DFT results

La1 Si4 Sr1 [P2/c, no. 13]
functional: rSCAN
remark: doubtful: it includes the strain energy of another functional's geometry
formation enthalpy: -0.55 eV/atom

WMoN2 [P63/mmc], neutral N vacancy, 32-atom cell
functional: PBEsol
mean outward relaxation of the nearest neighbours around the defect: -0.018 Å
largest displacement of a host atom: 0.028 Å

(100) Co1 Hf1 Ni1 Si2 surface [I-4m2, no. 119], 7.5 Å film
functional: WC
calculated bandgap energy: 0.00 eV

TiB [Pnma], (001) surface, 6.8 Å film
functional: revPBE
work function: 3.13 eV

In1 Sb1 [P3m1, no. 156]
functional: HSE06
calculated ε(lowest unoccupied) − ε(highest occupied): 0.148 eV

TiO2(B)
functional: PBEsol
length of lattice vector a: 12.15 Å
b lattice parameter: 3.726 Å
cell length c: 6.525 Å
mass density: 3.755 g/cm^3
mean NN distance: 1.848 Å
β angle of the conventional unit cell: 107.0 deg
measured: a = 12.197, b = 3.754, c = 6.535 Å (on the paper's own axes), density 3.73 g/cm³ (TiO2(B), monoclinic)

full-Heusler Co2CrSi, As-on-Si substitution, 1 in 8
functional: PBE
remark: doubtful: the average over energy may be far from the value at the Fermi level itself, and can even change the other way
spin polarization near the Fermi level: 76.32 %

P1 W1 [P-6m2, no. 187], S-on-P substitution, 1 in 18
functional: PBEsol
length of lattice vector a: 3.212 Å
cell length c: 3.190 Å
average of the 6 shortest interatomic distances from the doping site: 2.444 Å
volume change per atom: -0.044 %

carobbiite (KF), (001) surface, 5.3 Å film
functional: PBE+D4
remark: doubtful: it includes the strain energy of another functional's geometry
surface energy σ: 0.22 J/m²

(0001) hcp Cu surface, 14.9 Å film
functional: PBE+D3(BJ)
DOS within ~0.2 eV of EF: 0.338 states/eV per atom

(111) antifluorite Rb2Se surface [Fm-3m, no. 225], 9.2 Å film
functional: PBE
surface energy σ: 0.14 J/m²

Al1 C2 In1 Ti6 [P4/mmm, no. 123], neutral Ti vacancy (site 3 of 3), 30-atom cell, from the pure elements
functional: r2SCAN
remark: doubtful: it includes the strain energy of another functional's geometry
formation enthalpy: 2.97 eV

ThNi [Pnma], (100) surface, 13.9 Å film
functional: r2SCAN
surface energy σ: 1.51 J/m²

(10-11) In surface [R-3m, no. 166], 8.6 Å film
functional: PBE
remark: doubtful
DOS within ~0.2 eV of EF: 0.504 states/eV per atom

Ir1 La1 Si3 [I4mm, no. 107], neutral Ir-on-La antisite defect, 25-atom cell, from the pure elements
functional: r2SCAN
formation enthalpy: 4.43 eV

ordered Ta0.5Nb0.5N [C2, no. 5]
functional: PET-OMat-S (machine-learned potential)
Debye temperature from elastic wave velocities: 644.8 K